At the r2SCAN level, SnGeO4 in P2/c shows a mean atomic volume of 10 Å³/atom.
In the lab, LuSi2 (P6/mmm) shows a volume of 16.44 Å³/atom (diffraction). At the r2SCAN level, orthorhombic LuSi₂ in Cmcm, #63 shows a mean atomic volume of 18 Å³/atom.
According to r2SCAN, hexagonal K₃Be₂ZnSb₃ in P6̄m2, #187 has a mean atomic volume of 29 Å³/atom.
In experiments on Na3Sc(BO3)2 (P21/c), the volume is 11.13 Å³/atom (153 K, diffraction). According to r2SCAN, trigonal Na₃Sc(BO₃)₂ in P3̄, #147 has a mean atomic volume of 12 Å³/atom.
At the r2SCAN level, cubic Zn₆GeO₈ in Fm3̄m, #225 shows a mean atomic volume of 10 Å³/atom.
According to r2SCAN, rhombohedral Ag₅Sn in R32, #155 has a mean atomic volume of 18 Å³/atom.
At the PBEsol level, tetragonal LuOs₂Si₂ in I4/mmm, #139 shows a mean atomic volume of 16 Å³/atom.
At the r2SCAN level, tetragonal LiSr₂TcO₆ in I4/m, #87 shows a mean atomic volume of 12 Å³/atom.
When (NO2)BF4 (P21/c) is measured, the volume is 12.36 Å³/atom (100 K, diffraction). According to optB86b-vdW, monoclinic (NO₂)BF₄ in Cm, #8 has a mean atomic volume of 12 Å³/atom.
According to r²SCAN+rVV10, tetragonal Na₃MgP in P4/nmm, #129 has a mean atomic volume of 27 Å³/atom.
According to vdW-DF3-opt2, HgAsO3 in P-31m has a mean atomic volume of 16 Å³/atom.
At the r2SCAN level, Sc3Sb in Pm-3m shows a mean atomic volume of 23 Å³/atom.
At the r2SCAN level, SrPtGe in P-6m2 shows a mean atomic volume of 24 Å³/atom.
According to vdW-DF-cx, rhombohedral TmOCl in R3̄m, #166 has a mean atomic volume of 19 Å³/atom.
At the r²SCAN+rVV10 level, tetragonal BaSbI in P4/nmm, #129 shows a mean atomic volume of 37 Å³/atom.
At the r²SCAN+rVV10 level, hexagonal Y₂Tl in P6₃/mmc, #194 shows a mean atomic volume of 28 Å³/atom.
As measured, CaAuSb (P63/mmc) has a volume of 23.85 Å³/atom (diffraction). At the r2SCAN level, hexagonal CaAuSb in P6₃mc, #186 shows a mean atomic volume of 25 Å³/atom.
At the r2SCAN level, rhombohedral ordered Zr₀.₅Ti₀.₅Al₂ in R3̄m, #166 shows a mean atomic volume of 17 Å³/atom.
At the PBEsol level, cubic ScIrBi in F4̄3m, #216 shows a mean atomic volume of 22 Å³/atom.
According to r2SCAN, CsSn2I4Cl in I4/mcm has a mean atomic volume of 40 Å³/atom.
At the r²SCAN+rVV10 level, trigonal LiHfS₂ in P3̄m1, #164 shows a mean atomic volume of 17 Å³/atom.
According to PBE, Mg5HgTl3Al in P4mm has a mean atomic volume of 23 Å³/atom.
According to r2SCAN, ThPo2 in Pnma has a mean atomic volume of 35 Å³/atom.
At the r2SCAN level, RbNbSeS2 in Cmc21 shows a mean atomic volume of 28 Å³/atom.